Computed values

r2SCAN predicts that IrRh7 (space group Fm-3m) has a theoretical band gap of 0.00 eV.

r2SCAN predicts that TiCrNiAl (space group F-43m) ([001] axis strained uniaxially by -2.4%) has a lowest optical phonon at the zone centre (negative if imaginary) of 143.0 cm⁻¹.

HSE06 gives MgZnSn (space group F-43m) a theoretical band gap of 0.00 eV.

PET-OMAD-S (machine-learned potential) predicts that Ba2LaNbO6 (space group I4/m) (+1.6% strain along the [100] axis, no transverse cell relaxation) has a lowest optical phonon at the zone centre (negative if imaginary) of -81.19 cm⁻¹.

PBEsol predicts that Ti2CO (space group R3m) (remark: without LO-TO splitting) has a highest zone-center phonon frequency of 714 cm-1.

PET-OMat-S+D3(BJ) (machine-learned potential) gives CdI2-type SiS2 a lowest optical phonon at the zone centre (negative if imaginary) of 229.4 cm⁻¹.

HSE06 predicts that ordered RbMgAs0.5Sb0.5 (space group P4mm) has a theoretical band gap of 1.61 eV.

SCAN gives InAl2As3 (space group Imm2) (at 1 GPa) a theoretical smallest direct gap of 1.579 eV.

PBEsol predicts that orthorhombic Cu3Ge (under biaxial strain of +2% in the (010) plane) has a lowest optical phonon at the zone centre (negative if imaginary) of 96.38 cm⁻¹.

HSE06 gives BaAgAuF6 (space group C2) (remark: without LO-TO splitting) a highest zone-center phonon frequency of 628 cm-1.

PBEsol gives OsSi4P4 (space group P1) (+1.5% uniaxial strain along [010]) a lowest optical phonon at the zone centre (negative if imaginary) of 175.7 cm⁻¹, a mean electronic relative permittivity of 15.18 and a long-wavelength refractive index (mean over directions) of 3.896.

DD-RSH-CAM predicts that Cd3HgTe4 (space group Pmm2) has a theoretical band gap of 1.21 eV. As measured, Cd0.75Hg0.25Te (alloy, F-43m) has an optical gap of 1.03 eV (film, electrodeposited, annealed at 300 C, optical absorption).

LDA gives TlCdInBr6 (space group P312) (remark: doubtful: it relaxed to a cell whose proportions differ from the given one's by over 8%) a hole mass (harmonic mean over directions) of 0.910 m_e.

LDA gives cubic double perovskite Cs2KInCl6 a volume of 29.8 Å³/atom.

r²SCANh+SOC gives RbPSe3 (space group Immm) a theoretical band gap of 1.85 eV.

LDA predicts that CoPt3 (space group I4/mmm) has a net magnetic moment of 0.67 μB/atom. As measured, Co0.25Pt0.75 (Pm-3m) has a saturation moment per atom of 0.7 μB.

PBEsol gives BaNdN (space group P4/nmm) a net magnetic moment of 1.05 μB/atom.

LDA predicts that MgYAuGa (space group F-43m) ([110] axis strained uniaxially by +2%) has a volume of 19.3 Å³/atom.

MACE-MPA-0 (machine-learned potential) predicts that ordered Hg0.5Zn0.5Te (space group R3m) has a volume of 33.3 Å³/atom.

PBEsol gives Rh7Ga (space group Fm-3m) ([001] axis strained uniaxially by +0.8%) a theoretical band gap of 0.00 eV.

HSE06+D3 gives PdSe2Br6 (space group P-1) (remark: without LO-TO splitting) a highest zone-center phonon frequency of 291 cm-1.

r2SCAN gives Hf2SnGeO8 (space group Cmmm) a mean electron effective mass of 0.37 m_e.

CAM-B3LYP+SOC predicts that HfThF8 (space group I-4m2) has a lowest optical phonon at the zone centre (negative if imaginary) of 64.25 cm⁻¹.

r²SCAN+D4 predicts that Mg2InPN4 (space group Pmn21) has a static dielectric constant of 9.0.

r2SCAN gives NiCo2SiGe (space group P-6m2) (at 12 GPa) a density of states within about 0.2 eV of the Fermi level of 0.804 states/eV per atom, a Drude plasma energy (mean over directions) of 4.321 eV, a Drude plasma energy (in the basal plane) of 4.702 eV, a Drude plasma energy (along c) of 3.435 eV, a resistivity times mean free path, ρλ (mean over directions) of 10.48 10⁻¹⁶ Ω m² and a resistivity times mean free path, ρλ (in the basal plane) of 9.267 10⁻¹⁶ Ω m².

MACE-MPA-0 (machine-learned potential) gives In2O (space group P6_3mc) (in the Sc2O lattice) a lowest optical phonon at the zone centre (negative if imaginary) of -134.8 cm⁻¹.

PBEsol predicts that L10 MnPd (space group P4/mmm) (+2% uniaxial strain along [001]) has a volume of 14.0 Å³/atom. As measured, unstrained MnPd (P4/mmm) has a volume of 14.84 Å³/atom (diffraction).

HSE06 gives Ga5AlN6 (space group Cmmm) (under biaxial strain of +1% in the (001) plane) a theoretical band gap of 2.01 eV.

WC predicts that PbCu2O2 (space group I4_1/amd) has a volume of 14.7 Å³/atom. Measurements on PbCu2O2 (C2/c) find a volume of 15.08 Å³/atom (diffraction).

MACE-MPA-0 (machine-learned potential) gives ordered Ga0.625In0.375N (space group P3m1) a formation energy of -0.26 eV/atom.

r2SCAN gives Na4AuI2Cl (space group P2/m) a hole mass (harmonic mean over directions) of 0.828 m_e.

r2SCAN predicts that ordered Ga0.5Al0.5P (space group P3m1) has a lowest optical phonon at the zone centre (negative if imaginary) of 99.50 cm⁻¹, a mean lattice thermal conductivity at 300 K of 57.21 W/(m K), a lattice thermal conductivity across the c axis at 300 K of 61.86 W/(m K), a lattice thermal conductivity along the c axis at 300 K of 47.93 W/(m K) and a mean lattice thermal conductivity at 300 K with a single isotope of each element of 58.57 W/(m K).